According to r²SCAN+U, Y2NiMnO6 in P21/c has a largest atomic magnetic moment of 2.71 Bohr magnetons, a net magnetization of 0.54 T and an energetic preference for ferromagnetism over the lowest-lying alternative ordering of 6 meV per magnetic atom. When it is measured, the ordered moment is 3.12 μB (for Mn, 10 K, neutron powder diffraction) and the saturation moment per atom is 0.485 μB (polycrystal, magnetisation at 5 K and 5 T). According to DFT (r2SCAN), MoTcN10Cl5 in Pm has a largest atomic magnetic moment of 0.74 Bohr magnetons, a net magnetization of 0.07 T and an abs((N_↑ − N_↓)/(N_↑ + N_↓)) at E_F of 97 %. At the r²SCAN+U level, CsFePdF6 in Pmmm shows a largest atomic magnetic moment of 4.02 Bohr magnetons, a net magnetization of 0.00 T and an energetic preference for ferromagnetism over the lowest-lying alternative ordering of -83 meV per magnetic atom. At the r²SCAN+rVV10 level, TlCuFe2Te4 in Fmm2 shows a largest atomic magnetic moment of 3.33 Bohr magnetons, a net magnetization of 0.00 T and an energetic preference for ferromagnetism over the lowest-lying alternative ordering of -312 meV per magnetic atom. According to DFT (r2SCAN), LaCuF6 in R-3m has a largest atomic magnetic moment of 1.21 Bohr magnetons, a net magnetization of 0.00 T and an energetic preference for ferromagnetism over the lowest-lying alternative ordering of -22 meV per magnetic atom. According to DFT (r2SCAN), Pr2Tc2O7 pyrochlore (remark: 4f moments left out) has a largest atomic magnetic moment of 1.71 Bohr magnetons, a net magnetization of 0.00 T and an energetic preference for ferromagnetism over the lowest-lying alternative ordering of -66 meV per magnetic atom. At the DFT (PBE) level, NaLa2IrO6 in P21/c shows a largest atomic magnetic moment of 0.81 Bohr magnetons, a net magnetization of 0.17 T, an abs((N_↑ − N_↓)/(N_↑ + N_↓)) at E_F of 100 % and an energetic preference for ferromagnetism over the lowest-lying alternative ordering of 4 meV per magnetic atom. At the DFT (r2SCAN) level, β-manganese dioxide in P4_2/mnm shows a largest atomic magnetic moment of 2.39 Bohr magnetons, a net magnetization of 0.00 T and an energetic preference for ferromagnetism over the lowest-lying alternative ordering of -58.7 meV per magnetic atom. In experiments on it, the ordered moment is 2.34 μB (for Mn). According to DFT (r2SCAN), Ba2LaReO6 in I4/m has a largest atomic magnetic moment of 0.85 Bohr magnetons, a net magnetization of 0.00 T, an abs((N_↑ − N_↓)/(N_↑ + N_↓)) at E_F of 0.0 % and an energetic preference for ferromagnetism over the lowest-lying alternative ordering of -19 meV per magnetic atom. At the r²SCAN+U level, murdochite-type Ni6MnO8 shows a largest atomic magnetic moment of 2.66 Bohr magnetons. At the r²SCAN+U level, Mn3Ti3O8 in P2/c shows a largest atomic magnetic moment of 4.19 Bohr magnetons, a net magnetization of 0.21 T and an energetic preference for ferromagnetism over the lowest-lying alternative ordering of -34 meV per magnetic atom. According to r²SCAN+U, Na2CrF4 in P2_1/c (remark: the magnetic order is undecided) has a largest atomic magnetic moment of 3.09 Bohr magnetons, a net magnetization of 0.53 T and an energetic preference for ferromagnetism over the lowest-lying alternative ordering of 0.0 meV per magnetic atom. At the r²SCAN+U level, RbK2CrO4 in I-42m (remark: the magnetic order is undecided) shows a largest atomic magnetic moment of 0.77 Bohr magnetons, a net magnetization of 0.00 T and an energetic preference for ferromagnetism over the lowest-lying alternative ordering of 0.0 meV per magnetic atom. At the r²SCAN+rVV10 level, NaBiV2O6 in P4mm shows a largest atomic magnetic moment of 0.69 Bohr magnetons, a net magnetization of 0.00 T and an energetic preference for ferromagnetism over the lowest-lying alternative ordering of -13 meV per magnetic atom. At the DFT (r2SCAN) level, VSeBr in Pmmn (remark: the magnetic order is undecided) shows a largest atomic magnetic moment of 1.89 Bohr magnetons, a net magnetization of 0.31 T, an abs((N_↑ − N_↓)/(N_↑ + N_↓)) at E_F of 100 % and an energetic preference for ferromagnetism over the lowest-lying alternative ordering of 3 meV per magnetic atom. At the DFT (r2SCAN) level, RbEuAs2O7 in P1 (remark: the magnetic order is undecided) shows a largest atomic magnetic moment of 5.92 Bohr magnetons, a net magnetization of 0.35 T and an energetic preference for ferromagnetism over the lowest-lying alternative ordering of 0.0 meV per magnetic atom. At the DFT (r2SCAN) level, Gd3Tm3AuBi2 in P-62m (remark: 4f moments left out) shows a largest atomic magnetic moment of 7.55 Bohr magnetons, a net magnetization of 1.21 T, an abs((N_↑ − N_↓)/(N_↑ + N_↓)) at E_F of 72 % and an energetic preference for ferromagnetism over the lowest-lying alternative ordering of 129 meV per magnetic atom. According to DFT (r2SCAN), Cu4NiO5 in Imm2 has a largest atomic magnetic moment of 1.56 Bohr magnetons, a net magnetization of 0.00 T and an energetic preference for ferromagnetism over the lowest-lying alternative ordering of -112 meV per magnetic atom. According to DFT (r2SCAN), Gd4CN2Se in P21/m (remark: the magnetic order is undecided) has a largest atomic magnetic moment of 6.96 Bohr magnetons, a net magnetization of 0.00 T, an abs((N_↑ − N_↓)/(N_↑ + N_↓)) at E_F of 0.0 % and an energetic preference for ferromagnetism over the lowest-lying alternative ordering of -1.7 meV per magnetic atom. According to r²SCAN+U, KNaU2O6 in Pmc2_1 has a largest atomic magnetic moment of 0.92 Bohr magnetons, a net magnetization of 0.00 T and an energetic preference for ferromagnetism over the lowest-lying alternative ordering of -13 meV per magnetic atom. According to r²SCAN+rVV10, nickel iodide (NiI2) in Fd-3m has a largest atomic magnetic moment of 1.40 Bohr magnetons, a net magnetization of 0.00 T and an energetic preference for ferromagnetism over the lowest-lying alternative ordering of -9 meV per magnetic atom. As measured, NiI2 (R-3m) has an ordered moment of 1.6 μB (for Ni, 4.2 K, neutron diffraction). At the r²SCAN+U+rVV10 level, MnV3O(OH)10·H2O in Pc (remark: the magnetic order is undecided) shows a largest atomic magnetic moment of 4.14 Bohr magnetons and a net magnetization of 0.53 T. At the DFT (r2SCAN) level, Na5NiS4 in P2_1/m shows a largest atomic magnetic moment of 1.59 Bohr magnetons, a net magnetization of 0.00 T and an energetic preference for ferromagnetism over the lowest-lying alternative ordering of -32 meV per magnetic atom. According to r²SCAN+U+rVV10, CoReO4 in Cmmm has a largest atomic magnetic moment of 2.52 Bohr magnetons, a net magnetization of 0.00 T and an energetic preference for ferromagnetism over the lowest-lying alternative ordering of -25 meV per magnetic atom.